Within DFT (r2SCAN), MgPtGa (I4mm) is found to have an a of 3.331 Å, a lattice constant c of 8.505 Å, a mass density of 10.18 g/cm3, an average nearest-neighbor distance of 2.693 Å and a shortest Pt–X distance (X any atom) of 2.679 Å.
When Sr2Cu2ZnO2S2 (I4/mmm) is measured, a = 4.008, c = 17.72 Å (powder X-ray diffraction). Sr2Cu2ZnO2S2 (I4/mmm) was studied in hybrid DFT (HSE06), where its a equals 4.013 Å, its lattice constant c equals 17.81 Å, its mass density equals 5.373 g/cm3 and its average nearest-neighbor distance equals 2.323 Å.
SbSe (Imm2) (-4.5% biaxial strain in the (010) plane) was studied in r2SCAN+D3(BJ), where its a equals 3.748 Å, its unit-cell parameter b equals 14.52 Å, its lattice constant c equals 3.958 Å, its mass density equals 6.189 g/cm3, its average nearest-neighbor distance equals 2.664 Å and its minimum first-shell distance around Sb equals 2.664 Å.
Al2TaC2 (Immm) (at 4.5 GPa) was studied in DFT (r2SCAN), where its a equals 3.071 Å, its unit-cell parameter b equals 3.995 Å, its lattice constant c equals 9.446 Å, its mass density equals 7.420 g/cm3, its average nearest-neighbor distance equals 2.043 Å and its minimum first-shell distance around Ta equals 2.170 Å.
Experiment gives unstrained PbSnS2 (teallite, Pnma) a density of 6.4 g/cm³. Within r2SCAN+rVV10, PbSnS2 (Amm2) (+2% biaxial strain in the (001) plane) is found to have an a of 4.229 Å, a unit-cell parameter b of 4.183 Å, a lattice constant c of 11.54 Å, a mass density of 6.344 g/cm3, an average nearest-neighbor distance of 2.618 Å and a minimum first-shell distance around Sn of 2.517 Å.
Within r2SCAN+rVV10, TiMo2S2Se4 (P3m1) (at 0.5 GPa) is found to have an a of 3.349 Å, a lattice constant c of 18.30 Å, a mass density of 5.793 g/cm3, an average nearest-neighbor distance of 2.483 Å and a mean bond length between the Mo site and its 6 nearest neighbours of 2.519 Å.
Experimentally, CdGeP2 (I-42d) has a = 5.741, c = 10.775 Å (chalcopyrite, 298 K) and a density of 4.48 g/cm³ (chalcopyrite). chalcopyrite cadmium germanium phosphide was studied in hybrid DFT (HSE06), where its a equals 5.762 Å, its lattice constant c equals 10.84 Å, its mass density equals 4.561 g/cm3, its average nearest-neighbor distance equals 2.393 Å, its minimum first-shell distance around Ge equals 2.334 Å and its maximum distance from Ge to its first-shell neighbors equals 2.334 Å.
Within DFT (r2SCAN), Ag2InSbSe4 (F222) is found to have an a of 7.998 Å, a unit-cell parameter b of 7.999 Å, a lattice constant c of 11.55 Å, a mass density of 6.905 g/cm3 and an average nearest-neighbor distance of 2.815 Å.
When C18H10Cl2 (P-1) is measured, a = 3.861, b = 8.664, c = 19.686 Å (single crystal, 293 K, single-crystal X-ray diffraction, on the paper's own axes). C18H10Cl2 (P-1) (at 1 GPa) was studied in HSE06+D3, where its a equals 3.733 Å, its unit-cell parameter b equals 8.416 Å, its lattice constant c equals 19.29 Å, its mass density equals 1.650 g/cm3, its average nearest-neighbor distance equals 1.206 Å and its minimum first-shell distance around Cl equals 1.716 Å.
LaNbVSi2C (P4/mmm) was studied in DFT-PBEsol, where its a equals 4.168 Å, its lattice constant c equals 22.43 Å, its mass density equals 5.982 g/cm3, its average nearest-neighbor distance equals 2.309 Å, its minimum first-shell distance around C equals 2.084 Å and its maximum distance from C to its first-shell neighbors equals 2.091 Å.
Within DFT (r2SCAN), CoNi2Se4 (C2/m) (+1% biaxial strain in the (010) plane) is found to have an a of 12.00 Å, a unit-cell parameter b of 3.540 Å, a lattice constant c of 6.180 Å, a mass density of 7.098 g/cm3, an average nearest-neighbor distance of 2.390 Å and a minimum first-shell distance around Co of 2.425 Å.
Measurements on C16H10HgN4S4 (C2) find a = 23.066, b = 5.003, c = 8.022 Å (single crystal, 105 K, single-crystal diffraction, on the paper's own axes). Within HSE06+D3, C16H10HgN4S4 (C2) (-1.6% biaxial strain in the (001) plane) is found to have an a of 22.85 Å, a unit-cell parameter b of 4.999 Å, a lattice constant c of 8.118 Å, a mass density of 2.217 g/cm3, an average nearest-neighbor distance of 1.258 Å and a minimum first-shell distance around S of 1.631 Å.
TiRuAl2 (F-43m) (+0.75% biaxial strain in the (111) plane) was studied in hybrid DFT (HSE06), where its a equals 6.113 Å, its mass density equals 5.901 g/cm3, its average nearest-neighbor distance equals 2.623 Å, its minimum first-shell distance around Ti equals 2.618 Å, its maximum distance from Ti to its first-shell neighbors equals 2.656 Å and its out-of-plane strain normal to (111) equals -0.388 %.
In experiments on BaNb2O6 (orthorhombic), the density is 5.44 g/cm³ (298 K). Within DFT (r2SCAN), barium metaniobate (Pmma) is found to have an a of 10.50 Å, a unit-cell parameter b of 3.923 Å, a lattice constant c of 6.162 Å, a mass density of 5.483 g/cm3 and an average nearest-neighbor distance of 2.053 Å.
Measurements on unstrained CuGaTe2 (chalcopyrite, I-42d) find a = 6.013, c = 11.93 Å (298 K) and a density of 5.99 g/cm³. chalcopyrite CuGaTe2 (I-42d) (+0.5% uniaxial strain along [110]) was studied in hybrid DFT (HSE06), where its a equals 6.078 Å, its lattice constant c equals 12.00 Å, its mass density equals 5.821 g/cm3, its average nearest-neighbor distance equals 2.608 Å, its minimum first-shell distance around Te equals 2.596 Å and its maximum distance from Te to its first-shell neighbors equals 2.645 Å.
Within DFT (r2SCAN), NbIrGa5 (P4/mmm) is found to have an a of 4.207 Å, a lattice constant c of 6.464 Å, a mass density of 9.197 g/cm3, an average nearest-neighbor distance of 2.598 Å, a minimum first-shell distance around Ga of 2.517 Å and a maximum distance from Ga to its first-shell neighbors of 2.975 Å.
MnFe4Co2Ni (I4/mmm) was studied in DFT-PBEsol, where its a equals 5.608 Å, its lattice constant c equals 5.608 Å, its mass density equals 8.566 g/cm3 and its average nearest-neighbor distance equals 2.428 Å.
Within r2SCAN+D3(BJ), Sb2SSe2 (R3m) is found to have an a of 3.980 Å, a lattice constant c of 28.57 Å, a mass density of 5.511 g/cm3 and an average nearest-neighbor distance of 2.777 Å.
Within DFT (r2SCAN), Mg3Nb2O8 (C2/m) (-3% uniaxial strain along [100]) is found to have an a of 10.16 Å, a unit-cell parameter b of 6.134 Å, a lattice constant c of 5.178 Å, a mass density of 4.242 g/cm3, an average nearest-neighbor distance of 1.899 Å and a minimum first-shell distance around Mg of 2.049 Å.
Measurements on unstrained Mg3P2O8 (farringtonite, P21/c) find a density of 2.74 g/cm³ (measured specific gravity). Mg3P2O8 (Cmce) (+1% biaxial strain in the (001) plane) was studied in DFT (r2SCAN), where its a equals 5.943 Å, its unit-cell parameter b equals 11.01 Å, its lattice constant c equals 7.861 Å, its mass density equals 3.394 g/cm3, its average nearest-neighbor distance equals 1.651 Å and its minimum first-shell distance around P equals 1.536 Å.
Within DFT (r2SCAN), V5Mo3 (P4/mmm) (+2.4% uniaxial strain along [001]) is found to have an a of 3.026 Å, a lattice constant c of 12.41 Å, a mass density of 7.930 g/cm3, an average nearest-neighbor distance of 2.639 Å, a minimum first-shell distance around Mo of 2.633 Å and a maximum distance from Mo to its first-shell neighbors of 2.655 Å.
PdAu2AgIn2 (R3m) was studied in DFT (r2SCAN), where its a equals 4.190 Å, its lattice constant c equals 25.18 Å, its mass density equals 10.90 g/cm3 and its average nearest-neighbor distance equals 2.763 Å.
Within DFT (r2SCAN), Mg2Hg3Zn2Te7 (R3m) is found to have an a of 4.529 Å, a lattice constant c of 78.01 Å, a mass density of 6.020 g/cm3, an average nearest-neighbor distance of 2.751 Å, a minimum first-shell distance around Zn of 2.660 Å and a maximum distance from Zn to its first-shell neighbors of 2.729 Å.
Experiment gives CO2 (solid, Pa-3) at ambient pressure a density of 1.563 g/cm³ (dry ice). carbon dioxide (P42/mnm) (at 4 GPa) was studied in r2SCAN+rVV10, where its a equals 3.867 Å, its lattice constant c equals 4.423 Å, its mass density equals 2.210 g/cm3, its average nearest-neighbor distance equals 1.165 Å and its shortest C–X distance (X any atom) equals 1.165 Å.
Within DFT-PBEsol, In4NSb3 (I222) is found to have an a of 3.333 Å, a unit-cell parameter b of 7.675 Å, a lattice constant c of 14.75 Å, a mass density of 7.382 g/cm3, an average nearest-neighbor distance of 2.518 Å and a minimum first-shell distance around Sb of 2.928 Å.
Experiment gives PbO2 (P42/mnm) a density of 9.37 g/cm³ (298 K). lead(IV) oxide (Pnma) was studied in DFT (r2SCAN), where its a equals 8.099 Å, its unit-cell parameter b equals 3.522 Å, its lattice constant c equals 5.643 Å, its mass density equals 9.872 g/cm3, its average nearest-neighbor distance equals 2.216 Å and its minimum first-shell distance around Pb equals 2.206 Å.
In3AsSb2 (P-3m1) (+0.8% uniaxial strain along [0001]) was studied in DFT (r2SCAN), where its a equals 4.156 Å, its lattice constant c equals 21.29 Å, its mass density equals 6.915 g/cm3, its average nearest-neighbor distance equals 2.945 Å, its minimum first-shell distance around Sb equals 3.005 Å and its maximum distance from Sb to its first-shell neighbors equals 3.104 Å.
SiP2O6F2 (P-3) (-1.5% biaxial strain in the (0001) plane) was studied in HSE06+D3, where its a equals 4.678 Å, its lattice constant c equals 6.678 Å, its mass density equals 2.939 g/cm3, its average nearest-neighbor distance equals 1.530 Å, its minimum first-shell distance around Si equals 1.755 Å and its maximum distance from Si to its first-shell neighbors equals 1.755 Å.
Within DFT (r2SCAN), FeAlSi2 (Cmcm) is found to have an a of 3.477 Å, a unit-cell parameter b of 8.325 Å, a lattice constant c of 7.071 Å, a mass density of 4.510 g/cm3 and an average nearest-neighbor distance of 2.350 Å.
When Si2N2O (Cmc21) is measured, a = 8.891, b = 5.478, c = 4.83 Å (diffraction, on the paper's own axes) and the density is 2.81 g/cm³ (orthorhombic, theoretical density). Within hybrid DFT (HSE06), sinoite (disilicon dinitride oxide) is found to have an a of 8.888 Å, a unit-cell parameter b of 5.505 Å, a lattice constant c of 4.856 Å, a mass density of 2.801 g/cm3, an average nearest-neighbor distance of 1.661 Å and a minimum first-shell distance around O of 1.622 Å.
Within DFT (r2SCAN), Pd6NiAu (P4/mmm) (spins alternating (100) planes) is found to have an a of 3.894 Å, a lattice constant c of 7.837 Å, a mass density of 12.50 g/cm3 and an average nearest-neighbor distance of 2.705 Å.
CoPt4Ni3Si4 (Pm) was studied in DFT (r2SCAN), where its a equals 5.880 Å, its unit-cell parameter b equals 3.677 Å, its lattice constant c equals 7.028 Å, its mass density equals 12.33 g/cm3, its average nearest-neighbor distance equals 2.306 Å and its angle between the a and c axes of the conventional cell equals 91.97 deg.